Calculated properties

* RhPdAs (No. 129), +0.8% uniaxial strain along [100]: r2SCAN c 6.160 Å, ρ_calc 10.10 g/cm^3, ⟨dNN⟩ 2.410 Å, shortest Pd–neighbor distance in the first coordination shell 2.396 Å, largest Pd–ligand distance in the first coordination shell 2.396 Å, ⟨ε⊥⟩ -0.271 %
* Hg2Pb2SSe3 (No. 156): PBEsol volume per atom 32 Å³ per atom
* Zr2AuNiCu2In2 (No. 115): HISS theoretical electronic band gap 0.0 eV
* CoNi3 (No. 139): r2SCAN total magnetic moment per atom 1.0 Bohr magnetons per atom; vs measured: CoNi3 (alloy, Fm-3m): saturation moment per atom = 0.9625 μB (magnetic induction)
* C18H12N4 (No. 2), +1.5% biaxial strain in the (001) plane: r²SCAN+D3(BJ) volume per atom 11 Å³ per atom; vs measured: unstrained C18H12N4 (P-1): volume = 11.19 Å³/atom (295 K, diffraction)
* Tl2Al2SeS3 (C2/m): vdW-DF3-opt2 theoretical min. direct gap 2.160 eV
* MnAg3 (P4/nmm): MS-B86bl total magnetic moment per atom 1.0 Bohr magnetons per atom
* Ga2AlAs3 (No. 119), +2.4% biaxial strain in the (001) plane: PBEsol (remark: without LO-TO splitting) highest-frequency Γ mode without LO–TO splitting 358 cm⁻¹
* Pd7Al3 (C2/m): HSE06 volume per atom 14 Å³ per atom
* BiCuO2 (No. 166): AM05+U theoretical min. direct gap 2.221 eV
* Mg6RuS6O2 (I4/mmm): rVV10 maximum atom-resolved spin moment 1.462 Bohr magnetons
* Rb4IrS4 (No. 12): PBEsol (remark: not the ground state) total magnetic moment per atom 0.3 Bohr magnetons per atom